compound & space group & system & method & remark & highest zone-center phonon [cm⁻¹] & experimental value \\
\hline
GaInSb$_2$ & P3m1, no. 156 & - & PBE & without LO-TO splitting & 195 & - \\
NbTaMgO$_6$ & P$\bar{4}$2$_1$m, no. 113 & - & SevenNet-l3i5+D3(BJ) (machine-learned potential) & without LO-TO splitting & 854 & - \\
TiZrN$_2$ & P4/mmm, no. 123 & +3% strain along [001], no Poisson relaxation & PET-MAD-S 1.6 (machine-learned potential) & without LO-TO splitting & 534 & - \\
wurtzite boron monophosphide & - & - & LDA & without LO-TO splitting & 817 & BP (zinc blende, F-43m): highest zone-centre phonon = 794 cm⁻¹ (300 K, Raman scattering) \\
PbBi$_2$Ba & P4/mmm, no. 123 & - & BLYP & without LO-TO splitting & 90 & - \\
Al$_3$Ga$_3$AsP$_5$ & P1, no. 1 & - & GFN1-xTB (tight binding) & without LO-TO splitting & 394 & - \\
LaAgBiSb & P4/nmm & - & MACE-MPA-0 (machine-learned potential) & without LO-TO splitting & 123 & - \\
B2 cobalt monoaluminide & - & - & r²SCAN & without LO-TO splitting & 351 & - \\
TiO$_2$ (titanium(IV) oxide) & P3$_2$21, no. 154 & under biaxial strain of -0.8% in the (0001) plane & PET-OMAD-S (machine-learned potential) & without LO-TO splitting & 972 & unstrained TiO2 (rutile, P42/mnm): highest zone-centre phonon = 826 cm⁻¹ (B2g, highest Raman-active mode) \\
NiPtCo$_2$ & R3m, no. 160 & - & EAM (force field) & without LO-TO splitting & 297 & - \\
NiAs-type ferrous telluride & - & - & PBEsol & without LO-TO splitting & 204 & - \\
LaYSc8Ga2N12 & C2/m & - & PET-OMat-S (machine-learned potential) & without LO-TO splitting & 715 & - \\
Sr2ZrHfO6 & I4/m & - & PBEsol & without LO-TO splitting & 816 & - \\
NiCoPBr & P3m1, no. 156 & - & PET-OMat-S (machine-learned potential) & without LO-TO splitting & 371 & - \\
ZrGeSi$_2$O$_8$ & Imm2, no. 44 & - & SevenNet-l3i5+D3(BJ) (machine-learned potential) & without LO-TO splitting & 902 & - \\
InSbSe$_2$Te & R3m, no. 160 & - & SevenNet-0+D3(BJ) (machine-learned potential) & without LO-TO splitting & 182 & - \\
Cd4SeSTe2 & Pm & - & PBEsol & without LO-TO splitting & 260 & - \\
SiCl$_3$ & C2/m, no. 12 & applied [010]–[100] shear of +2.25% & LDA & without LO-TO splitting & 619 & - \\
SnSi3 & R3m & -1.5% uniaxial strain along [0001] & PBEsol & without LO-TO splitting & 475 & - \\
Al$_2$PAs & R$\bar{3}$m, no. 166 & - & revPBE+D3(BJ) & without LO-TO splitting & 353 & - \\
zincblende SnGe & - & - & revPBE & without LO-TO splitting & 218 & - \\
CdCl2 & R-3m & -0.75% uniaxial strain along [1-100] & PET-OMat-S+D3(BJ) (machine-learned potential) & without LO-TO splitting & 221 & - \\
FeMnIn$_2$O$_6$ & R3, no. 146 & - & PET-OMat-S (machine-learned potential) & not the ground state; without LO-TO splitting & 552 & - \\
FeScO$_3$ & R3m, no. 160 & - & MACE-MPA-0 (machine-learned potential) & without LO-TO splitting & 652 & - \\